Sn2TiS2Se4 (P-3m1), (0001) biaxial strain, ε∥ = +3%, ε⊥ = 0 by r2SCAN+D3(BJ) => strain-induced change in total energy 19.39 meV per atom, mean in-plane normal stress in the tension-positive convention 4.038 GPa
Hf3TiSn2 (Fmm2) by OFR2 => volume 21 Å3/atom
BeCd2ZnTe4 (R3m) by DFT-HSE06 => computed VBM–CBM gap 1.9 eV
La2AuGe (Amm2) by rMS-RPBEl => volume 28 Å3/atom
Hg3GeS4 (P1) by r2SCAN+D3(BJ) => electron effective mass 0.44 mₑ
Ba2Sc2Ag2SeS5 (Cm) by DFT-PBEsol => volume 23 Å3/atom
BiSb3 (R-3m) by HISS (remark: without LO-TO splitting) => highest optical phonon frequency at Γ 169 cm-1
InTe (R3m), -3% equibiaxial strain in (0001) by HSE06+D3(BJ) => computed VBM–CBM gap 1.0 eV; vs observed: unstrained InTe (tetragonal TlSe-type, I4/mcm): band gap 0.4 eV (77 K, scanning tunnelling spectroscopy)